{"compound": "CsCd4As3 (cesium cadmium arsenide)", "space_group": "P4/mmm", "method": "PBE0@PBE", "calculated width of the largest electronic gap close to EF [eV]": 1.273, "calculated energy separation between the highest filled and lowest empty states [eV]": 1.273}
{"compound": "K2TaNbO6 (potassium tantalum niobium oxide)", "space_group": "Pm", "method": "hybrid DFT (HSE06)", "remark": "doubtful: the cell's symmetry or starting geometry may have kept it from a lower structure", "calculated width of the largest electronic gap close to EF [eV]": 3.124, "calculated energy separation between the highest filled and lowest empty states [eV]": 3.124, "experiment": "KTa0.5Nb0.5O3 (alloy): band gap 3.6 eV"}
{"compound": "cadmium thioaluminate", "space_group": "I41/amd", "method": "PBE0@PBE", "calculated width of the largest electronic gap close to EF [eV]": 4.223, "calculated energy separation between the highest filled and lowest empty states [eV]": 4.223, "experiment": "CdAl2S4 (I-4): band gap 3.94 eV (single crystal, 85 K, transmittance and reflectance)"}
{"compound": "Pb3ZrTi2O9", "space_group": "Pmm2", "system": "N substituting for O (site 1 of 6), 11.1% N", "method": "DFT (PBE)", "calculated width of the largest electronic gap close to EF [eV]": 1.501, "calculated energy separation between the highest filled and lowest empty states [eV]": 0.000}
{"compound": "GaAl2BP4", "space_group": "Pmm2", "system": "Si substitutional on B, 1-in-4 replacement", "method": "rSCAN", "calculated width of the largest electronic gap close to EF [eV]": 0.970, "calculated energy separation between the highest filled and lowest empty states [eV]": 0.000}
{"compound": "Mg2Zn3O5", "space_group": "Cm", "method": "SCAN", "calculated width of the largest electronic gap close to EF [eV]": 1.938, "calculated energy separation between the highest filled and lowest empty states [eV]": 1.938, "experiment": "Zn0.6Mg0.4O (alloy, wurtzite, P63mc): optical gap 4.35 eV (film, 298 K, direct-gap plot, excitonic edge, barrier layer, optical transmittance)"}
{"compound": "Y2TaNbO8", "space_group": "C2", "system": "Lu substituting for Y (site 1 of 2), 1 in 4", "method": "PBE0@PBE", "calculated width of the largest electronic gap close to EF [eV]": 6.372, "calculated energy separation between the highest filled and lowest empty states [eV]": 6.372}
{"compound": "Ba2TiSnO6 (barium titanium tin oxide)", "space_group": "Amm2", "method": "hybrid DFT (HSE06)", "calculated width of the largest electronic gap close to EF [eV]": 3.702, "calculated energy separation between the highest filled and lowest empty states [eV]": 3.702}
{"compound": "In5PAs3Sb", "space_group": "Cm", "system": "neutral As vacancy (site 2 of 3), 30-atom cell", "method": "mBJ", "calculated width of the largest electronic gap close to EF [eV]": 0.231, "calculated energy separation between the highest filled and lowest empty states [eV]": 0.000}
{"compound": "Zn2SnSiO6", "space_group": "R3", "method": "HSE06+D3(BJ)-ATM", "calculated width of the largest electronic gap close to EF [eV]": 4.314, "calculated energy separation between the highest filled and lowest empty states [eV]": 4.314}
{"compound": "zinc telluride", "space_group": "I-4m2", "system": "Li substitutional on Zn, 6.25% Li-doped, under +1.5% (001) epitaxial strain", "method": "DFT (PBE)", "calculated width of the largest electronic gap close to EF [eV]": 1.296, "calculated energy separation between the highest filled and lowest empty states [eV]": 0.000, "experiment": "undoped ZnTe (sphalerite, F-43m): band gap 2.25 eV (at Γ)"}
{"compound": "TaAsO5", "space_group": "Pnma", "method": "HSE06@PBE", "calculated width of the largest electronic gap close to EF [eV]": 4.926, "calculated energy separation between the highest filled and lowest empty states [eV]": 4.926}
{"compound": "Al3InSb4", "space_group": "P-43m", "method": "PBEsol+D3(BJ)", "calculated width of the largest electronic gap close to EF [eV]": 0.818, "calculated energy separation between the highest filled and lowest empty states [eV]": 0.818}
{"compound": "tetragonal scheelite BiVO4", "space_group": "I41/a", "system": "In substituting for Bi, 1 in 4", "method": "hybrid DFT (HSE06)", "calculated width of the largest electronic gap close to EF [eV]": 3.085, "calculated energy separation between the highest filled and lowest empty states [eV]": 3.085}
{"compound": "SrCaH4 (strontium calcium hydride)", "space_group": "P4/mmm", "method": "LAK", "calculated width of the largest electronic gap close to EF [eV]": 0.826, "calculated energy separation between the highest filled and lowest empty states [eV]": 0.826}
{"compound": "W4S3Se3Te2", "space_group": "P3m1", "system": "Cl substitutional on Te (site 1 of 2), 1-in-6 replacement", "method": "r²SCAN+D3(BJ)", "calculated width of the largest electronic gap close to EF [eV]": 0.225, "calculated energy separation between the highest filled and lowest empty states [eV]": 0.000}
{"compound": "HfSn3O8 (hafnium tin oxide)", "space_group": "P2/m", "system": "Ga substitutional on Sn (site 2 of 2), 1-in-6 replacement", "method": "DFT (PBE)", "calculated width of the largest electronic gap close to EF [eV]": 1.617, "calculated energy separation between the highest filled and lowest empty states [eV]": 0.000}
{"compound": "Li2PdO2", "space_group": "Immm", "method": "DFT (PBE)", "calculated width of the largest electronic gap close to EF [eV]": 1.173, "calculated energy separation between the highest filled and lowest empty states [eV]": 1.173}
{"compound": "4H-ZnS", "space_group": "P63mc", "method": "hybrid DFT (HSE06)", "calculated width of the largest electronic gap close to EF [eV]": 3.530, "calculated energy separation between the highest filled and lowest empty states [eV]": 3.530, "experiment": "band gap 3.85 eV (4H)"}
{"compound": "wurtzite boron nitride", "system": "neutral N self-interstitial, 36-atom supercell", "method": "hybrid DFT (HSE06)", "calculated width of the largest electronic gap close to EF [eV]": 2.997, "calculated energy separation between the highest filled and lowest empty states [eV]": 1.258, "M_tot per cell [μ_B]": 1, "largest local spin magnetic moment μ_spin [μ_B]": 0.527, "experiment": "undoped BN (hexagonal (α-BN), P63/mmc): band gap 6.0 eV (approximate)"}
{"compound": "HfOS", "space_group": "P213", "system": "neutral Hf vacancy, 24-atom cell", "method": "DFT (PBEsol)", "calculated width of the largest electronic gap close to EF [eV]": 3.010, "calculated energy separation between the highest filled and lowest empty states [eV]": 0.000}
{"compound": "SnBiSbTe4", "system": "2D sheet", "method": "HSE06@PBE", "calculated width of the largest electronic gap close to EF [eV]": 1.029, "calculated energy separation between the highest filled and lowest empty states [eV]": 1.029}
{"compound": "WMoTe4 (tungsten molybdenum telluride)", "space_group": "P-6m2", "system": "neutral Te vacancy (next to 3 Mo), 24-atom supercell", "method": "HSE06@PBE", "calculated width of the largest electronic gap close to EF [eV]": 0.628, "calculated energy separation between the highest filled and lowest empty states [eV]": 0.628}
{"compound": "ScZnAlO4 (scandium zinc aluminum oxide)", "space_group": "R3m", "method": "DFT (PBEsol)", "calculated width of the largest electronic gap close to EF [eV]": 3.190, "calculated energy separation between the highest filled and lowest empty states [eV]": 3.190}